Simulation summary

monoclinic InGaO3 (C2/m)
functional: LDA
calculated smallest direct gap: 1.649 eV
measured: band gap 3.3 eV (β-Ga2O3 type, approximate)

α-MgCl2 (R-3m), sheet, 3 layers
functional: HSE06@PBE
calculated smallest direct gap: 7.213 eV
measured: bulk MgCl2 (R-3m): band gap 9.2 eV

InGaN2 (I-42d), (110) surface, 3.4 Å film
functional: GGA-PBEsol
calculated smallest direct gap: 1.940 eV
measured: In0.5Ga0.5N (alloy, wurtzite, P63mc): band gap 1.75 eV (film, 295 K, optical absorption)

CaCd2P2 (calcium cadmium phosphide) (P-3m1, No. 164), (11-20) facet, slab thickness = 8.6 Å
functional: PBE0@PBE
calculated smallest direct gap: 1.981 eV
measured: bulk CaCd2P2 (P-3m1): band gap 1.58 eV (powder, photoluminescence)

In2GaAlP4 (P3m1), (11-20) surface, 4.0 Å film
functional: HSE06@PBE
calculated smallest direct gap: 2.822 eV

SSeW (P3m1, No. 156)
functional: PBE+D3(BJ)
calculated smallest direct gap: 1.212 eV
measured: SSeW (alloy, P63/mmc): optical gap 1.77 eV (1 layer, micro-photoluminescence peak)

3R-MoSSe, ultrathin sheet, 3 monolayers
functional: r²SCAN
calculated smallest direct gap: 0.638 eV

chalcopyrite CuGaTe2(110) surface, slab thickness = 4.2 Å
functional: WC
calculated smallest direct gap: 1.484 eV
measured: bulk CuGaTe2 (chalcopyrite, I-42d): band gap 1.18 eV

Na3BiO4 (I-42m)
functional: r²SCAN
calculated smallest direct gap: 2.064 eV
measured: Na3BiO4 (monoclinic, P2/c): band gap 2.61 eV (powder)

ordered Hf0.5Ti0.5O2(100) surface (I-4m2, No. 119), slab thickness = 5.8 Å
functional: r²SCAN
calculated smallest direct gap: 3.232 eV

GeSi3Sn2(100) surface (Imm2, No. 44), H-capped slab of thickness 6.2 Å
functional: HSE
calculated smallest direct gap: 1.737 eV

O2Si(010) surface (Pna21, No. 33), slab thickness = 10.6 Å
functional: HSE06@PBE
calculated smallest direct gap: 5.698 eV
measured: bulk O2Si (P42/mnm): optical gap 8.75 eV (single crystal, 290 K, optical absorption threshold)

rock-salt MgSe(001) surface, slab thickness = 5.4 Å
functional: HSE06@PBE
calculated smallest direct gap: 3.465 eV
measured: bulk MgSe (zincblende, F-43m): band gap 4.0 eV

ordered In0.5Ga0.5Se (R3m, No. 160)
functional: LDA
calculated smallest direct gap: 0.147 eV

Ga2NP (Pmn21), (100) surface, 5.2 Å film
functional: GGA-PBEsol
calculated smallest direct gap: 1.564 eV

α-SeSn (Pnma, No. 62), ultrathin sheet, 4 monolayers
functional: rev-vdW-DF2
calculated smallest direct gap: 0.865 eV
measured: bulk SeSn (orthorhombic (GeS-type, Pnma)): smallest direct gap 1.07 eV (single crystal, 20 K, photoreflectance)